| formula | symmetry | system | functional | remark | result | experiment |
|---|---|---|---|---|---|---|
| In6P3AsSb2 | Pm | N substituting for P (site 2 of 3), 1 in 6 | HSE06 | - | theoretical occupied-unoccupied gap 0.099 eV | - |
| Pd6AuIn5 | Immm | - | PBEsol | - | volume 17 Å³/atom | - |
| RhCu8 | I4/mmm | (110) surface, 21.5 Å film | r2SCAN+D3(BJ)-ATM | - | surface energy σ 2.0 J m-2 | - |
| monoclinic ScVO₄ | C2/c | In_V, substituted fraction x = 1/4 | LDA | doubtful | theoretical largest energy gap near the Fermi level 1.697 eV | undoped ScVO4 (I41/amd): optical gap = 3.49 eV (77 K, lowest band of the luminescence excitation spectrum) |